Calculated properties

Crystal & Symmetry & System & Method & Remark & Theoretical band gap [eV] & experiment \\
\hline
monoclinic CH$_4$ & C2/c & at p = 6 GPa & HISS & - & 10.7 & - \\
monoclinic TeSe$_2$ & C2/m & +1% uniaxial deformation along [001] & optB86b-vdW & doubtful: it relaxed to a cell whose proportions differ from the given one's by over 8% & 0.0 & - \\
monoclinic NaLi$_2$Ta$_3$O$_6$ & Cm & - & LDA+U & - & 1.7 & - \\
RbKMgH4 & I4mm & at 5 GPa & PBEsol & - & 3.5 & - \\
tetragonal BaLaN & P4/nmm & - & HSE12s & - & 0.0 & - \\
trigonal Ag$_2$LiRhH$_6$ & P$\bar{3}$m1 & - & LDA & - & 0.4 & - \\
NaScSe2 & R3m & - & r²SCAN & - & 1.7 & - \\
Al3Ga2P3Se3 & Pmm2 & - & PBEsol & - & 1.0 & - \\
monoclinic InAl$_3$AsSb$_3$ & Cm & +1% (001) biaxial strain & M06 & - & 1.4 & - \\
monoclinic AgPbCl$_3$ & Pm & - & HISS & - & 4.4 & - \\
cinnabar-type HgSe & - & +3% (11$\bar{2}$0) biaxial strain & HSE06+D3(BJ) & - & 1.4 & unstrained HgSe (F-43m): band gap 0.0 eV (zero-gap material) \\
monoclinic CsKPdO$_2$ & C2/m & - & TASK & - & 1.6 & - \\
tetragonal BiTaO$_4$ & I4$_1$/a & - & HSE06 & - & 4.6 & BiTaO4 (phase not stated): band gap 2.6 eV \\
monoclinic LaSe$_2$ & P2$_1$/c & - & EV93 & - & 0.6 & LaSe2 (P21/c): band gap 1.06 eV (film, optical transmission) \\
Nb3VO10 & P1 & - & r²SCAN & doubtful: the cells may differ in a second way, such as a distortion that only some of them made, so their differences needn't come from the stated change & 3.0 & - \\
orthorhombic PtRh$_3$ & Cmmm & - & r2SCAN+D3(BJ)-ATM+SOC & - & 0.0 & - \\
Mo2AuC & P63/mmc & on the lattice of Nb2AuC & HSE06 & - & 0.0 & - \\
CaZn2As2 & P-3m1 & - & PBEsol & - & 0.4 & - \\
rhombohedral La$_2$Sc$_2$InN$_5$ & R3m & keeping the Y$_2$Sc$_2$InN$_5$ lattice & HSE06 & - & 1.0 & - \\
rhombohedral Cs$_3$Au$_3$P$_2$ & R$\bar{3}$m & +0.75% uniaxial deformation along [11$\bar{2}$0] & HSE06 & - & 1.7 & - \\
cubic Ru$_3$Pt & Pm$\bar{3}$m & keeping the Fe$_3$Pt lattice & PBEsol+DMFT & - & 0.0 & - \\
rhombohedral MgCdZn$_5$Se$_7$ & R3m & - & LDA & - & 1.1 & - \\
monoclinic Na$_4$H$_2$O$_2$BrCl & Pm & - & HSE06 & - & 5.0 & - \\
orthorhombic Rb$_2$Na$_2$TiSe$_4$ & C222 & - & HISS & - & 3.3 & - \\